First-principles data

Q: What does PBEsol give for manganese telluride (space group Cmcm) (remark: doubtful)?
A: The lattice constant a is 3.927 Å and the lattice constant c is 5.890 Å.

Q: What does PW91 give for zincblende zinc sulfide?
A: The volume is 20.5 Å³ per atom.
Experiment gives it a volume of 20.51 Å³/atom (diffraction).